compound	symmetry	system	experiment	method	remark	result
Mn₂VSb₃	P6₃22	-	-	DFT (r2SCAN)	-	V/N 21.6 A^3/atom
TiTaCo4Al2	R-3m	-	-	DFT (r2SCAN)	-	V/N 12.6 A^3/atom
IrTe₂	Pa-3	-	-	DFT (r2SCAN)	-	magnetization M 0.00 μB/atom
BaTlBr₃	Pnma	-	-	DFT (r2SCAN)	-	V/N 37.0 A^3/atom
InMn₂CuTe₄	I-42m	-	-	DFT (r2SCAN)	-	max. atomic moment 4.33 μ_B; net magnetization 0.00 T; energy by which FM order is favored over the best competing order -67 meV per magnetic atom
Ruddlesden-Popper CoSr₂O₄	-	-	-	r²SCAN+U	the magnetic order is undecided	magnetization M 0.00 μB/atom
AgTe₃I	Pmna	-	volume 33.55 Å³/atom (diffraction)	r²SCAN+D3	-	V/N 34.3 A^3/atom
Ti₂LaLiO₆	Pmmm	element: Li	-	the filling of voids (a learned potential's choice of filling)	-	incorporated Li content x (atoms/f.u.) 1